DFT results

As measured, Al0.5Ga1.5O3 (alloy, monoclinic beta, C2/m) has a band gap of 5.15 eV (film, XPS energy loss onset). We ran HSE06@PBE on Ga3AlO6 [Cm, #8] (biaxially strained by -0.8% in the (001) plane) and found that its calculated smallest direct gap is 4.777 eV.

In the lab, SrTiO3 (cubic perovskite, Pm-3m) shows a smallest direct gap of 3.75 eV (Γ-Γ). We ran r2SCAN0 on SrTiO3 [R3m, #160] and found that its calculated smallest direct gap is 5.122 eV.

When Mo2SSe3 [P-6m2, #187] (biaxially strained by -1.5% in the (0001) plane) is calculated with PBE+D3(BJ), the calculated smallest direct gap is 1.100 eV.

When KScTi2O6 [P4/mmm, #123] is calculated with DFT (PBE), the calculated smallest direct gap is 1.859 eV.

When alpha-Ga4GeO8 (applied [010]–[001] shear of +6.75%) is calculated with HSE06@PBE, the calculated smallest direct gap is 4.076 eV.

When HfZr4O10 [I4/m, #87] (biaxially strained by +0.75% in the (001) plane) is calculated with DFT (PBEsol), the calculated smallest direct gap is 3.527 eV.

When SnS2 (P-3m1) is measured, the smallest direct gap is 2.88 eV (optical measurement). When SnS2 [Fd-3m, #227] is calculated with DFT (PBE), the calculated smallest direct gap is 1.256 eV.

We ran DFT (r2SCAN) on MoSeTe [P-6m2, #187] (biaxially strained by -1% in the (0001) plane) and found that its calculated smallest direct gap is 0.787 eV.

In the lab, unstrained GaP (F-43m) shows a smallest direct gap of 2.78 eV (298 K, at zone centre). We ran GW (G₀W₀@PBE) on GaP [R-3m, #166] (biaxially strained by +1% in the (11-20) plane) and found that its calculated smallest direct gap is 1.836 eV.

We ran DFT (PBE) on Ag2GaAlO4 [P-6m2, #187] and found that its calculated smallest direct gap is 1.899 eV.

We ran DFT (PBE) on Ge2STe [Cm, #8] (-1.2% uniaxial strain parallel to [100]) and found that its calculated smallest direct gap is 0.695 eV.

When Be3ZnO4 [Amm2, #38] (+2.25% strain along the [010] axis, no transverse cell relaxation) is calculated with GW (G₀W₀@PBE), the calculated smallest direct gap is 5.795 eV.